Crystal & Symmetry & Case & experimental value & Theory & Result \\
\hline
rock-salt NaH & - & - & volume = 14.53 Å³/atom (diffraction) & LDA & atomic volume 13.0 A^3/atom \\
Ge$_3$STe$_2$ & #8 & (010)-oriented surface, 4.0 Å thin film & - & HSE06 & electron affinity χ 3.79 eV \\